Simulation summary

SrCu2O4 (Cmmm) by DFT (r2SCAN) => mass density 4.76 g/cm³, energy relative to competing phases 14 meV/atom, atomization energy per atom 4.45 eV per atom
BaBi (P63/mmc) by DFT (PBE) => formation energy per atom -0.89 eV per atom
tetragonal zircon BVO (I4_1/amd), gap: own, wavelength: 589, thickness: 500 by r²SCAN with independent particles and r²SCAN's gap, at long wavelengths => independent-particle refractive index in the long-wavelength limit 2.41, Δn(ω→0) in the IPA 0.282; vs expt.: BiVO4 (phase not stated): refractive index = 2.45 (single crystal, at 670 nm, mean refractive index)
Ta10Rh5H4 (P4_2/mnm) by r²SCAN+rVV10 => frequency of the lowest-lying optical mode 49 cm⁻¹, highest Γ-point phonon frequency without LO–TO splitting 1667 cm⁻¹, vibrational frequency of hydrogen moving in phase with its own copies 1378 cm⁻¹
double perovskite Sr2CaUO6 by DFT (r2SCAN) => mass density 5.98 g/cm³, energy relative to competing phases -18 meV/atom, atomization energy per atom 6.21 eV per atom
NbTeI (C2/m) by r²SCAN+rVV10 => cell volume per atom 29.1 Å^3/atom
BeCN2 (Pc) by DFT (r2SCAN) => calculated direct gap Eg^dir 2.38 eV
MgF2 (magnesium fluoride) (I4_1/amd) by DFT (r2SCAN) => mass density 2.88 g/cm³, energy relative to competing phases 41 meV/atom, atomization energy per atom 4.95 eV per atom; vs expt.: MgF2 (P42/mnm): cohesive energy = 4.91 eV per atom (heats of formation); MgF2 (sellaite, P42/mnm): density = 3.148 g/cm³ (artificial material)
RbHfF5 (Pnma) by DFT (r2SCAN) => cell volume per atom 17.5 Å^3/atom; vs expt.: RbHfF5 (P21/c): volume = 14.90 Å³/atom (diffraction)
BaTiS3 (barium titanium sulfide) (P6_3mc) by r²SCAN+rVV10 => mass density 4.07 g/cm³, energy relative to competing phases 6 meV/atom, atomization energy per atom 5.25 eV per atom
K2Lu2HfO6 (C2/m), gap: HSE06, wavelength: 589, thickness: 500 by an independent-particle absorption spectrum (r²SCAN+rVV10, shifted to HSE06's gap) => Abbe value 47.1
Cs2GeTe3 (C2/m) by r²SCAN+rVV10 => mass density 4.54 g/cm³, energy relative to competing phases 14 meV/atom, atomization energy per atom 2.99 eV per atom